Simulation summary

Formula	Symmetry	Case	measured	Functional	Remark	Electron effective mass [m_e]
CuInSeS	P-4, #81	periodic 2/2 multilayer	-	LDA+U	-	0.05
InGaP2	Cmmm, #65	periodic 3/3 multilayer	InGaP2 (alloy, F-43m): electron mass 0.092 m_e (film, optically detected cyclotron resonance)	SCAN+rVV10	doubtful	0.13
Mg3Cd3S2Te4	Cm	-	-	HLE16	-	0.23
AlGaS2Te	Imm2	1 + 1 superlattice	-	r2SCAN+rVV10	-	0.37